Simulation summary

With GW (G0W0@PBEsol), we obtain for AlN (aluminum nitride) (-0.75% [11-20] uniaxial strain) a calculated energy band gap of 5.82 eV. When unstrained AlN (adamantine, P63mc) is measured, the band gap is 6.2 eV (300 K).
With LDA, we obtain for Ga2AlAs3 [P3m1] a calculated energy band gap of 0.76 eV.
With r2SCAN, we obtain for ZrVSi2 [P4/mmm] a calculated energy band gap of 0.00 eV.
With PBE+SOC, we obtain for Cu3Au-type PdCu3 (at the lattice parameters of AuCu3) a calculated energy band gap of 0.00 eV. In experiments on unstrained PdCu3 (Fm-3m), the band gap is 0 eV (a metal, no gap).
With RPBE, we obtain for CdTe (cadmium telluride) (+1.5% biaxial strain parallel to (001), zero out-of-plane strain) a calculated energy band gap of 0.71 eV. Experiment gives unstrained CdTe (F-43m) a band gap of 1.44 eV (298 K).
With LDA, we obtain for cubic strontium chloride (under an applied pressure of 4.5 GPa) a calculated energy band gap of 5.06 eV. In the lab, SrCl2 (Fm-3m) at ambient pressure shows a band gap of 7.5 eV (Cl K and L2).
Calculations on zinc-blende GaSb [F-43m] with revPBE (remark: doubtful: the gap is so narrow that the bands may be crossed or inverted) yield a calculated energy band gap of 0.13 eV. Experimentally, it has a band gap of 0.67 eV (zincblende, 300 K).
With HSE06@PBE, we obtain for ordered Ga0.5Al0.5N [P3m1] (+3% biaxial strain parallel to (0001), zero out-of-plane strain) a calculated energy band gap of 3.68 eV.
Calculations on InN (indium(III) nitride) (under biaxial strain of +1.2% in the (0001) plane) with PBE0 (remark: doubtful: the step to a band edge, which was taken from another method's bands, may not hold here) yield a calculated energy band gap of 1.35 eV. As measured, unstrained InN (P63mc) has a band gap of 0.69 eV.
With RPBE, we obtain for B1 zirconium mononitride (under an applied pressure of 5 GPa) a calculated energy band gap of 0.00 eV. In the lab, ZrN (NaCl type, Fm-3m) at ambient pressure shows a band gap of 0 eV (a metal, no gap).
Calculations on Ba2ZnWO6 (barium zinc tungstate) [Fm-3m] with optB88-vdW yield a calculated energy band gap of 3.05 eV.
With WC, we obtain for CaCu2Si2 [I4/mmm] (at the lattice parameters of SrCu2Si2) a calculated energy band gap of 0.00 eV.
Calculations on AlAs (aluminum arsenide) with PW91 yield a calculated energy band gap of 1.51 eV. Experiment gives AlAs (F-43m) a band gap of 2.16 eV.
Calculations on brucite MgH2O2 (+0.5% [11-20] uniaxial strain) with HSE06 yield a calculated energy band gap of 6.38 eV.
Calculations on InAlPAs [Pmm2] (under biaxial strain of -0.5% in the (001) plane) with PBEsol+D3(BJ) yield a calculated energy band gap of 1.02 eV.
With GW (G0W0@PBE), we obtain for ZnSe (zinc(II) selenide) (under biaxial strain of -2% in the (111) plane) a calculated energy band gap of 2.41 eV. When unstrained ZnSe (F-43m) is measured, the band gap is 2.8 eV (0 K).
Calculations on ZnO (zinc(II) oxide) [F-43m] with GW (G0W0@LDA) yield a calculated energy band gap of 2.15 eV. Experimentally, it has a band gap of 3.27 eV (zinc blende).
With optB88-vdW, we obtain for BN (boron nitride) [P-6m2] (under biaxial strain of -4.5% in the (0001) plane) a calculated energy band gap of 4.60 eV. As measured, unstrained BN (P-6m2) has an optical gap of 6.04 eV (deep-UV cryogenic micro-photoluminescence of the exciton).
Calculations on SbAlN2 [R-3m] with PBEsol yield a calculated energy band gap of 0.00 eV.
Calculations on layered lithium cobaltate [R-3m] with GW (G0W0@PBEsol) yield a calculated energy band gap of 1.85 eV.
With MS2, we obtain for niningerite (magnesium sulphide) (under biaxial strain of -1% in the (001) plane) a calculated energy band gap of 3.38 eV.
With GLLB-SC, we obtain for AgNO3 (silver(I) nitrate) [R-3c] (at the lattice parameters of NaNO3) a calculated energy band gap of 3.17 eV.
Calculations on rock-salt RbF [Fm-3m] (at 1 GPa) with GW (G0W0@PBE) yield a calculated energy band gap of 9.13 eV. Experimentally, RbF (NaCl structure, Fm-3m) at ambient pressure has a band gap of 10.3 eV.
Calculations on InScAl2N4 [R-3m] (on the lattice of YScAl2N4) with PBEsol yield a calculated energy band gap of 1.49 eV.